Simulation summary

When the (001) surface of Pd4Se (P-421c) (11.3 Å film) is calculated with PBEsol, the vacuum work function is 4.82 eV.
When a 2D sheet of Bi₂InSbSe₃Te₃ (Cm) (1L) is calculated with LDA (remark: doubtful: it includes the strain energy of another functional's geometry), the formation energy per atom is -0.20 eV/atom.
When the (100) surface of beta-Ga2O3 (C2/m) (6.0 Å film) is calculated with PBEsol, the electron affinity χ is 4.87 eV. Measurements on it find an electron affinity of 4 eV (single crystal, (100) face, photoemission spectroscopy).
When BGaPSb (I2₁2₁2₁) is calculated with PET-OMat-S (machine-learned potential), the longitudinal wave velocity of the polycrystalline aggregate is 5.558 km s⁻¹, the aggregate shear-wave velocity VS is 3.237 km s⁻¹ and the Debye temperature from elastic constants is 398.4 K.
When Pd(Si)⁰ in PdPtSi (I4̄m2) (24-atom cell, μi = μi(pure element)) is calculated with PBE (remark: doubtful: it includes the strain energy of another functional's geometry), the E_form is 3.18 eV.
When the (1 0 0) surface plane of Br₂Cl₃K₅ (C2/m) (slab thickness = 6.6 Å) is calculated with r²SCAN, the electron affinity χ is 1.61 eV.
We ran PBE on rock-salt BaS (Fm3̄m) and found that its ε∞ (isotropic average) is 4.808, its n∞ (orientational average) is 2.193 and its ne − no is 0.000. Experiment gives BaS (Fm-3m) an electronic permittivity of 4.64 (rock-salt) and a refractive index of 2.155 (at 589 nm, 298 K).
When Bi(Se) in In₄S₂SeTe (P3m1) (substitution level 1/4) is calculated with r2SCAN+rVV10 (remark: doubtful), the total magnetic moment per cell is 0.323 μ_B and the maximum site-projected spin moment is 0.071 μ_B.
When Ni(Cu) in AgCuS (Cmcm) (substitution level 1/8) is calculated with LDA (remark: doubtful: it includes the strain energy of another functional's geometry), the substitutional energy is 0.09 eV.
We ran PBE+D3(BJ) on a 2D sheet of BeS₂Sn (Cm) (2-layer stack) and found that its cleavage energy Ecl is 0.45 J m-2.
We ran PBEsol on V(S)⁰ (site 2 of 2) in 4H-SZn (P6₃mc) (biaxially strained by -1.5% in the (0001) plane, cell of 32 atoms) and found that its theoretical largest eigenvalue gap in the neighborhood of the Fermi level is 1.661 eV and its theoretical E_gap (HOMO-LUMO) is 1.661 eV. Experiment gives undoped SZn (4H, P63mc) a band gap of 3.85 eV.
When the (0 0 1) surface plane of rock-salt AsLa (slab thickness = 12.2 Å) is calculated with PBEsol, the surface formation energy is 0.65 J m-2.
When the (1 0 0) surface plane of As₂CaPd₂ (I4/mmm) (slab thickness = 8.6 Å) is calculated with r²SCAN (remark: doubtful: it includes the strain energy of another functional's geometry), the surface formation energy is 0.86 J m-2.
We ran PET-OMAD-S (machine-learned potential) on As₄BVZn₂ (I4̄) and found that its formation energy per atom is 0.09 eV/atom.
When the (1 1 0) surface plane of B1 InP (slab thickness = 7.7 Å) is calculated with revPBE, the electronic density of states near the Fermi level (within about 0.2 eV) is 0.352 states/eV per atom.
We ran PBE on the (100) surface of YNi2B2C (I4/mmm) (3.5 Å film) and found that its electronic density of states near the Fermi level (within about 0.2 eV) is 0.578 states/eV per atom.
We ran PBEsol on MgO₃Zn₂ (Cm) and found that its mean separation ⟨d⟩ between magnesium and its 4 closest neighbors is 1.967 Å.
When a (110) film of TiSnS4 (about 8 Å thick (on the ordered crystal's own axes), with Se for the outermost S) is calculated with r²SCAN, the VBM depth below vacuum is 6.28 eV.
We ran PBE on ZrSiO4 (I41/amd) (remark: doubtful: it includes the strain energy of another functional's geometry) and found that its formation energy per atom is -3.10 eV/atom. When it is measured, the formation enthalpy is -2031.5 kJ/mol (zircon, 298 K).
We ran r²SCAN on the (1 0 0) surface plane of AlGaNi₄Re₂ (C2/m) (slab thickness = 7.1 Å) and found that its electronic density of states near the Fermi level (within about 0.2 eV) is 1.228 states/eV per atom.
We ran r2SCAN+D3(BJ) on the (1 1 0) surface plane of Cs₂F₆MoTl (Fm3̄m) (slab thickness = 10.1 Å) and found that its maximum site-projected spin moment is 1.694 μ_B.
We ran PBE on the (0 1 0) surface plane of IrPtSi₂ (P2₁/m) (slab thickness = 8.9 Å) and found that its vacuum work function is 4.84 eV.
When Mg substituting for In (site 1 of 3) in Au4In7Sn (P-43m) (1 in 14) is calculated with PBE, the unit cell dimension a is 6.676 Å, the average nearest-neighbor distance at the 4-coordinate dopant site is 2.835 Å and the relative change in volume per atom is -1.370 %.
When P(S) (site 5 of 6) in HfNbS₆Sn (P3m1) (substitution level 1/24) is calculated with PBE+D3(BJ) (remark: doubtful), the substitutional energy is 1.48 eV.